Calculations on Mn3CdZn2 (Cmmm) with MACE-MPA-0 (machine-learned potential) yield a bulk elastic modulus of 89 GPa.
Calculations on Li2NiFeF7 (Imma) with PBE+U yield a formation energy from the elements of -2.71 eV/atom.
Experimentally, LiFeO2 (cubic, Fm-3m) has a density of 4.368 g/cm³ (single crystal). Calculations on lithium iron dioxide (I4_1/amd) with PBE yield a theoretical density of 4.261 g/cc, an average nearest-neighbor distance ⟨d_NN⟩ of 2.051 Å, a unit-cell edge length a of 5.877 Å, a lattice constant c of 8.555 Å and an average Fe-site bond length (6 nearest neighbors) of 2.041 Å.
Calculations on Li3Ag2F5 (Immm) ((001) biaxial strain, ε = +1.6%) with PBEsol yield an average volume per atom of 10.7 Å^3/atom.
With MACE-MPA-0 (machine-learned potential), we obtain for Pd3Rh3SbBi5 (Cm) (+1.2% uniaxial strain along [010]) an average volume per atom of 22.0 Å^3/atom.
Calculations on a 2D sheet of lithium bromide with CHGNet 0.3.0 (machine-learned potential) yield an average in-plane Young's modulus of the sheet of 6.60 N/m.
Calculations on a sheet of MnBi2S4 with WC yield an ionization potential of 5.51 eV.
Calculations on Pb7GeO8 (Cm) ((001) biaxial strain, ε = +2%) with GLLB-SC yield a calculated band gap E_g of 2.44 eV.
Calculations on WTiSe2Te2 (P-6m2) ((0001) biaxial strain, ε = +0.5%) with rev-vdW-DF2 yield an ε_zz (z normal to the (0001) plane) of -0.383 %.
Calculations on Mg2ZnO3 (P-3m1) (-1.6% biaxial strain in the (0001) plane) with PBEsol yield an elastic strain energy of 5.984 meV/atom and a mean biaxial stress (tension positive) of -6.343 GPa.
Calculations on SrSnO2 (P21/m) with PBEsol yield an average volume per atom of 20.3 Å^3/atom.
With LDA, we obtain for MgAg2In (Fm-3m) a total DOS at the Fermi energy of 0.198 states/eV per atom and an average electron speed at the Fermi level of 14.27 10⁵ m/s.
Calculations on gray arsenic (R-3m) with PBE yield a highest zone-center phonon frequency of the computed cell of 244.7 cm⁻¹.
With PBE+D3(BJ), we obtain for In5Sb4Bi (R3m) ((0001) biaxial strain, ε = +2.4%) an average volume per atom of 37.2 Å^3/atom.
In experiments on CdTiO3 (orthorhombic, Pnma), the density is 6.5 g/cm³ (298 K). Calculations on CdTiO3 (Imma) with PBEsol yield a theoretical density of 6.295 g/cc, an average nearest-neighbor distance ⟨d_NN⟩ of 2.002 Å, a unit-cell edge length a of 5.489 Å, a length of lattice vector b of 7.558 Å, a lattice constant c of 5.297 Å and an average Cd-site bond length (5 nearest neighbors) of 2.304 Å.
Experiment gives MoSSe (P3m1) a highest zone-centre phonon of 442 cm⁻¹ (film, 1 layer, 10 K, Raman). Calculations on MoSSe (P-6m2) with PBE+D3(BJ) (remark: without LO-TO splitting) yield a highest-frequency Γ mode without LO–TO splitting of 456 cm⁻¹.
Calculations on mercury oxide (P3_221) with r²SCAN+rVV10 yield an electron effective mass m* of 2.26 m_e.
Calculations on ordered Sn0.3Ge0.6Si0.1 (R3m) ((0001) biaxial strain, ε = -0.5%) with PBEsol yield a DOS near E_F (about ±0.2 eV) of 0.053 states/eV per atom, an elastic strain energy of 0.660 meV/atom and a mean biaxial stress (tension positive) of -0.685 GPa.
Calculations on CdSiSeTe2 (R3m) (-3.6% biaxial strain in (0001), no Poisson relaxation) with LDA yield an elastic strain energy of 27.27 meV/atom and a mean biaxial stress (tension positive) of -5.313 GPa.
Calculations on RuCoNiSi6 (P3m1) (pressure: 15 GPa) with PBE yield a calculated band gap E_g of 0.00 eV.
Calculations on a 2D sheet of boron antimonide with PBEsol (remark: doubtful) yield a DOS near E_F (about ±0.2 eV) of 0.419 states/eV per atom.
Calculations on ordered Cd2Ge0.5Si0.5O4 (P3m1) with PBEsol yield a hole conductivity effective mass (directional harmonic mean) of 1.379 m_e.
Calculations on Cs5RbBr6 (P-3m1) with PBEsol yield a formation energy from the elements of -1.90 eV/atom.
With PBE+D3(BJ), we obtain for Al2NP (P-6m2) a lowest zone-center optical phonon frequency (negative if imaginary) of -309.1 cm⁻¹.
Calculations on KScSn2O6 (Amm2) (at 4 GPa) with PET-OMat-S+D3(BJ) (machine-learned potential) yield an average volume per atom of 13.1 Å^3/atom.
With PBE, we obtain for ordered Na0.8Li0.2Br (I4/mmm) (-0.5% [001] uniaxial strain) a lowest zone-center optical phonon frequency (negative if imaginary) of -103.2 cm⁻¹ and an orientationally averaged electronic relative permittivity ε_r,∞ of 2.919.
With r²SCAN+rVV10, we obtain for Fe2Si3 (P-4c2) a hole conductivity effective mass (directional harmonic mean) of 0.532 m_e.
With revPBE, we obtain for ordered Hf0.25Zr0.75O2 (P4/mmm) (pressure: 2.5 GPa) a calculated smallest direct gap of 3.438 eV.
Calculations on Al3B3N4Sb2 (P3m1) with PET-MAD-S 1.6 (machine-learned potential) (remark: doubtful: it includes the strain energy of another functional's geometry) yield a formation energy from the elements of 0.03 eV/atom.
Calculations on Pb3SnTi2O9 (P4/mmm) with PBEsol0 yield a calculated band gap E_g of 3.59 eV.
With PBE, we obtain for ordered In0.5Al1.5O3 (Pm) an average volume per atom of 11.1 Å^3/atom.
With PET-OMat-S (machine-learned potential), we obtain for HfCoIrSi2 (Cmme) (remark: without LO-TO splitting) a highest-frequency Γ mode without LO–TO splitting of 528 cm⁻¹.